Simulation summary

When Ag2GeTe3 (Cmc2_1) ((100) in-plane biaxial strain of -1.5%) is calculated with SCAN0, the calculated smallest valence-to-conduction band gap at the same k-point is 1.446 eV.

When Al2Ga5Sb7 (I-4m2) (-2.4% uniaxial strain parallel to [001]) is calculated with DFT (PBEsol), the calculated smallest valence-to-conduction band gap at the same k-point is 0.254 eV.

When Nb2O5 (P-1) is calculated with r²SCAN+rVV10, the calculated smallest valence-to-conduction band gap at the same k-point is 3.538 eV. In experiments on Nb2O5 (orthorhombic T-phase, Pbam), the band gap is 3.42 eV (powder, UV-vis spectroscopy).

We ran GW (G0W0@PBEsol) on ordered Zn2SnS1.5Se1.5 (Cm) and found that its calculated smallest valence-to-conduction band gap at the same k-point is 1.996 eV.

When ordered Sc0.5Ga0.5YN2 (Cmmm) is calculated with HLE16, the calculated smallest valence-to-conduction band gap at the same k-point is 1.097 eV.

We ran r2SCAN meta-GGA on BeCd3S4 (I-42m) and found that its calculated smallest valence-to-conduction band gap at the same k-point is 2.144 eV.

We ran DD-PBE0 on Ba4SbTe2I (I4/mmm) and found that its calculated smallest valence-to-conduction band gap at the same k-point is 1.372 eV.

When Ag3AlGa2S6 (P31c) (+2.4% uniaxial strain along [11-20]) is calculated with HSE06 hybrid DFT, the calculated smallest valence-to-conduction band gap at the same k-point is 2.255 eV.